As measured, Ga0.25Al0.75N (alloy, wurtzite, P63mc) has a band gap of 5.25 eV (film, 300 K, deep-UV photoluminescence). We ran HSE06@PBE on ordered Ga0.25Al0.75N [No. 6] (Pm-type order, 42% pairs of dissimilar atoms) and found that its calculated band gap is 4.71 eV.